(110)-oriented rocksalt CsF surface, 4.3 Å film by GGA-PBEsol -> electron affinity (EA) 0.82 eV
rock-salt PbS (Fm-3m), (001) surface, 11.7 Å film by LDA -> electron affinity (EA) 3.55 eV; vs lab value: PbS (Fm-3m): electron affinity 4.6 eV (300 K)
(11-20)-oriented ordered Ga0.5Al0.5N surface (P3m1), 4.7 Å film by HSE06@PBE -> electron affinity (EA) 3.47 eV
BiS3Sb (R3m), nanosheet, 1 layer by LDA (remark: doubtful) -> electron affinity (EA) 5.50 eV
(010)-oriented Al2GaSb3 surface (Imm2), 19.8 Å film by GGA-PBE -> electron affinity (EA) 4.09 eV
Mo2S3Se (C2/m), sheet, 3 layers by LDA (remark: doubtful) -> electron affinity (EA) 4.31 eV
Bi3SbTe6 (Cm), nanosheet, 1 layer by HSE06 -> electron affinity (EA) 4.19 eV
(11-20)-oriented CdSnTe2 surface (R-3m), 4.4 Å film by GGA-PBE -> electron affinity (EA) 4.09 eV
(11-20)-oriented As2Ga2InP surface (P3m1), 6.2 Å film by r²SCAN -> electron affinity (EA) 4.66 eV
Ge4S7Se3Sn, nanosheet by rSCAN (remark: doubtful) -> electron affinity (EA) 5.74 eV
(110)-oriented NNbO surface (I4_1md), 9.7 Å film by GGA-PBE -> electron affinity (EA) 4.62 eV
(11-20)-oriented ordered Cd0.5Zn0.5S surface (P3m1), 7.9 Å film by PBE+D4 -> electron affinity (EA) 3.90 eV
(0001)-oriented BiLi3 surface (P6_3/mmc), 12.8 Å film by r2SCAN+D3(BJ) -> electron affinity (EA) 2.03 eV
(101)-oriented GeS4Zn2 surface (I-42m), 9.3 Å film by HSE06@PBE -> electron affinity (EA) 3.18 eV
(100)-oriented ordered Ga0.4Al0.6Sb surface (C2), 9.7 Å film by PW91 -> electron affinity (EA) 3.95 eV
tolbachite (CuCl2) (C2/m), sheet, 1 layer by rSCAN -> electron affinity (EA) 6.38 eV
ordered AlSe0.5S0.5, nanosheet by GGA-PBEsol (remark: doubtful) -> electron affinity (EA) 4.04 eV
HfZrO4 (P21/m), (010) surface, 3.6 Å film by LDA -> electron affinity (EA) 2.83 eV
HfSSe (P3m1), nanosheet, 5 layers by GGA-PBE (remark: doubtful) -> electron affinity (EA) 5.52 eV
Bi3S2SbTe4, nanosheet by LAK (remark: doubtful) -> electron affinity (EA) 4.00 eV
diamond (C), (111)-oriented surface, 8.2 Å film, hydrogen-capped by GGA-PBEsol -> electron affinity (EA) 0.81 eV
(10-11)-oriented epsilon-In2S3 surface, 8.2 Å film by HSE06@PBE -> electron affinity (EA) 5.12 eV
(10-10)-oriented Al5InSb6 surface (P31m), 13.1 Å film by HSE06 -> electron affinity (EA) 3.79 eV
(11-20)-oriented ordered InP0.5Sb0.5 surface (R3m), 8.8 Å film by PBEsol+D3(BJ) -> electron affinity (EA) 3.79 eV
3R-MoSSe (R3m), sheet, 3 layers by HSE06 (remark: doubtful) -> electron affinity (EA) 3.46 eV
(100)-oriented beta-NaFeO2-type MgN2Si surface, 5.3 Å film by GGA-PBE -> electron affinity (EA) 2.52 eV
monoclinic InSe, nanosheet, 2 layers by HSE06@PBE -> electron affinity (EA) 3.66 eV; vs lab value: InSe (layered, R3m): electron affinity 4.45 eV (few layers)
(111)-oriented Ca2Si surface (Fm-3m), 4.1 Å film by GGA-PBEsol -> electron affinity (EA) 2.15 eV
(010)-oriented O3Y2 surface (Pccn), 12.1 Å film by GGA-PBEsol -> electron affinity (EA) 1.89 eV; vs lab value: O3Y2 (Ia-3): electron affinity 1.84 eV
(110)-oriented δ-BrH4N surface, 5.6 Å film by TPSS -> electron affinity (EA) 1.63 eV
(11-20)-oriented ordered In0.5Al0.5Sb surface (R3m), 6.8 Å film by GGA-PBEsol -> electron affinity (EA) 4.70 eV
ordered Zr0.5Ti0.5O2, (100) slab, about 10 Å thick by PW91 -> electron affinity (EA) 4.01 eV